CdSb-type zinc monoantimonide, r2SCAN-optimized structure
functional: PBE0
calculated smallest direct band-gap energy Eg,dir: 1.44 eV

Pb3Bi(PO4)3 (Cc), r2SCAN-optimized structure
functional: LC-ωPBE
calculated band gap: 10.2 eV

YGa (Cmcm)
functional: revTPSS
average volume per atom: 23 Å³ per atom
lab value: volume 23.79 Å³/atom (diffraction)

rutile-type ruthenium dioxide
functional: revPBE+D3
lattice parameter a: 4.499 Å
c lattice constant: 3.114 Å
lab value: a = 4.497, c = 3.105 Å (rutile)